DFT results

Measurements on ZnO (P63mc) find a band gap of 3.2 eV (bulk).
Task: estimate the GW (G0W0@PBE) result for rocksalt ZnO.
Answer: calculated smallest direct gap 3.397 eV

Experiment gives unstrained CdTe (F-43m) a band gap of 1.44 eV.
Q: What does GW (G0W0@PBE) give for zinc-blende CdTe (F-43m) (+4.5% shear strain between [110] and [001])?
A: The calculated E<sub>gap</sub> is 1.31 eV.